Simulation summary

crystal & symmetry & theory & remark & result & measured \\
\hline
Ru₃Al₂Si & P3̄m1 & PET-OMAD-S (machine-learned potential) & - & VRH shear modulus G 110.7 GPa; Young's modulus E in the Hill approximation 284.7 GPa; highest Γ-point phonon frequency of the simulation cell 353.9 1/cm; ΔE_mix vs. Pm3̄m RuAl and Pm3̄m RuSi -58.35 meV/atom; νH 0.286; aggregate compressional wave velocity VP 6.645 km/s & - \\
Bi4SeS3I4 & Pm & PET-MAD-S 1.6 (machine-learned potential) & - & VRH shear modulus G 7.40 GPa; Young's modulus E in the Hill approximation 19.01 GPa; highest Γ-point phonon frequency of the simulation cell 294.2 1/cm; νH 0.285; aggregate compressional wave velocity VP 1.969 km/s; transverse acoustic velocity vT in polycrystalline form 1.080 km/s & - \\
TiNiSi₂ & P4/mmm & MACE-MPA-0 (machine-learned potential) & - & VRH shear modulus G 65.39 GPa; Young's modulus E in the Hill approximation 175.7 GPa; elastic stiffness c11 247.0 GPa; elastic stiffness c12 164.3 GPa; elastic stiffness c13 148.4 GPa; elastic stiffness c33 268.9 GPa & - \\
AgMg2GaSe2S2 & Pmn21 & PET-MAD-S 1.6 (machine-learned potential) & - & VRH shear modulus G 18.45 GPa; Young's modulus E in the Hill approximation 49.74 GPa; highest Γ-point phonon frequency of the simulation cell 351.9 1/cm; ΔE_mix vs. Pmn21 AgMg₂GaS₄ and Pmn21 AgMg₂GaSe₄ -0.804 meV/atom; νH 0.348; aggregate compressional wave velocity VP 4.503 km/s & - \\
RbKBaSr₅ & Amm2 & PET-OMat-S (machine-learned potential) & - & VRH shear modulus G 3.82 GPa; Young's modulus E in the Hill approximation 9.84 GPa; highest Γ-point phonon frequency of the simulation cell 96.15 1/cm; ΔE_mix vs. P6̄m2 RbKBa₆ and P6̄m2 RbKSr₆ 1.038 meV/atom; νH 0.287; aggregate compressional wave velocity VP 2.319 km/s & - \\
Hg₄Te₃Se & P4̄3m & DFT (LDA) & doubtful & VRH shear modulus G 11.09 GPa; Young's modulus E in the Hill approximation 30.93 GPa; νH 0.394; aggregate compressional wave velocity VP 2.803 km/s; transverse acoustic velocity vT in polycrystalline form 1.171 km/s; elastic-constant Debye temperature TD 123.7 K & - \\
Ni2GeSi & Pmn21 & PET-OMat-S (machine-learned potential) & - & VRH shear modulus G 56.29 GPa; Young's modulus E in the Hill approximation 149.9 GPa & - \\
LaScAs₂O₈ & I4̄m2 & MACE-MPA-0 (machine-learned potential) & - & VRH shear modulus G 38.58 GPa; Young's modulus E in the Hill approximation 103.7 GPa; highest Γ-point phonon frequency of the simulation cell 860.8 1/cm; ΔE_mix vs. I41/amd LaAsO₄ and I41/amd ScAsO₄ 62.18 meV/atom; νH 0.344; aggregate compressional wave velocity VP 5.934 km/s & - \\
MgPb₃I₈ & P2/m & PET-OMat-S+D3(BJ) (machine-learned potential) & - & VRH shear modulus G 6.73 GPa; Young's modulus E in the Hill approximation 17.38 GPa; νH 0.291 & - \\
HfZr4TaNbN7 & Cm & PET-MAD-S 1.6 (machine-learned potential) & - & VRH shear modulus G 104.5 GPa; Young's modulus E in the Hill approximation 271.4 GPa; highest Γ-point phonon frequency of the simulation cell 519.9 1/cm; ΔE_mix vs. C2/m HfZr₄Nb₂N₇ and C2/m HfZr₄Ta₂N₇ -1.034 meV/atom & - \\
Ti₅C₂N₃ & C2/m & PET-MAD-S 1.6 (machine-learned potential) & - & VRH shear modulus G 171.1 GPa; Young's modulus E in the Hill approximation 420.4 GPa & Ti5C2N3 (alloy, Fm-3m): Young's modulus = 459 GPa (298 K, sound velocity); TiC0.40N0.60 (rocksalt (B1), Fm-3m): shear modulus = 200 GPa (ceramic, 300 K, surface Brillouin scattering) \\
Cd4SnSiO8 & P2/m & SevenNet-l3i5 (machine-learned potential) & - & VRH shear modulus G 45.34 GPa; Young's modulus E in the Hill approximation 123.4 GPa; highest Γ-point phonon frequency of the simulation cell 737.3 1/cm; νH 0.360; aggregate compressional wave velocity VP 5.460 km/s; transverse acoustic velocity vT in polycrystalline form 2.551 km/s & - \\
Al₂In₂P₂AsSb & Pmm2 & PET-OMat-S (machine-learned potential) & - & VRH shear modulus G 31.11 GPa; Young's modulus E in the Hill approximation 79.11 GPa; highest Γ-point phonon frequency of the simulation cell 368.5 1/cm; ΔE_mix vs. Pmm2 In₄P₂AsSb and Pmm2 Al₄P₂AsSb 13.81 meV/atom; νH 0.272; empirically estimated Vickers hardness 4.697 GPa & - \\
MgSn₅O₆ & Pmm2 & MACE-MPA-0+D3(BJ) (machine-learned potential) & - & VRH shear modulus G 18.61 GPa; Young's modulus E in the Hill approximation 49.81 GPa; νH 0.339 & - \\
Sn₃Si₂Ge₃ & Cm & PET-MAD-S 1.6 (machine-learned potential) & - & VRH shear modulus G 29.24 GPa; Young's modulus E in the Hill approximation 74.27 GPa; highest Γ-point phonon frequency of the simulation cell 350.3 1/cm; ΔE_mix vs. Cm Sn₃Ge₅ and Cm Sn₃Si₅ 1.154 meV/atom; νH 0.270; empirically estimated Vickers hardness 4.415 GPa & - \\
In₂PSb & R3̄m & PET-OMAD-S (machine-learned potential) & - & VRH shear modulus G 22.95 GPa; Young's modulus E in the Hill approximation 61.16 GPa; elastic stiffness c11 98.20 GPa; elastic stiffness c12 42.45 GPa; elastic stiffness c13 46.55 GPa; elastic stiffness c33 81.66 GPa & - \\
Zn₅S₄Te & I4̄m2 & Stillinger-Weber (force field) & - & VRH shear modulus G 26.65 GPa; Young's modulus E in the Hill approximation 72.63 GPa; elastic stiffness c11 159.6 GPa; elastic stiffness c12 62.00 GPa; elastic stiffness c13 67.61 GPa; elastic stiffness c33 99.35 GPa & - \\
Hg₂ZnS₂Se & P3m1 & Stillinger-Weber (force field) & - & VRH shear modulus G 25.69 GPa; Young's modulus E in the Hill approximation 68.63 GPa; elastic stiffness c11 105.5 GPa; elastic stiffness c12 52.97 GPa; elastic stiffness c13 48.98 GPa; elastic stiffness c33 113.7 GPa & - \\
sodium bismuth fluoride (NaBiF₄) & R3̄m & PBEsol+D3(BJ) & - & VRH shear modulus G 26.56 GPa; Young's modulus E in the Hill approximation 68.14 GPa; elastic stiffness c11 117.3 GPa; elastic stiffness c12 50.30 GPa; elastic stiffness c13 30.43 GPa & - \\
BaSrTiSnO₆ & Pmm2 & DFT (LDA) & - & VRH shear modulus G 98.30 GPa; Young's modulus E in the Hill approximation 245.9 GPa; highest Γ-point phonon frequency of the simulation cell 786.9 1/cm; νH 0.251; aggregate compressional wave velocity VP 6.785 km/s; transverse acoustic velocity vT in polycrystalline form 3.914 km/s & - \\
AlIn₃As₄ & P4̄3m & PET-MAD-S 1.6 (machine-learned potential) & - & VRH shear modulus G 28.26 GPa; Young's modulus E in the Hill approximation 73.00 GPa; ΔE_mix vs. F4̄3m InAs and F4̄3m AlAs 9.351 meV/atom; νH 0.292; empirically estimated Vickers hardness 4.267 GPa; aggregate compressional wave velocity VP 4.309 km/s & - \\
Mg₃AsP & Cmme & SevenNet-0 (machine-learned potential) & - & VRH shear modulus G 30.53 GPa; Young's modulus E in the Hill approximation 77.15 GPa; highest Γ-point phonon frequency of the simulation cell 323.4 1/cm; νH 0.264; aggregate compressional wave velocity VP 6.078 km/s; transverse acoustic velocity vT in polycrystalline form 3.444 km/s & - \\
molybdic oxide (MoO₃) & P4/nmm & DFT-r2SCAN & - & VRH shear modulus G 72.93 GPa; Young's modulus E in the Hill approximation 178.0 GPa; elastic stiffness c11 296.5 GPa; elastic stiffness c12 147.4 GPa; elastic stiffness c13 58.17 GPa; elastic stiffness c33 81.63 GPa & - \\
Na12Zn2SeS7 & P3m1 & PET-OMat-S (machine-learned potential) & - & VRH shear modulus G 13.43 GPa; Young's modulus E in the Hill approximation 35.05 GPa; highest Γ-point phonon frequency of the simulation cell 289.0 1/cm; ΔE_mix vs. P63mc Na₆ZnSe₄ and P63mc Na₆ZnS₄ 1.958 meV/atom; νH 0.304; aggregate compressional wave velocity VP 4.462 km/s & - \\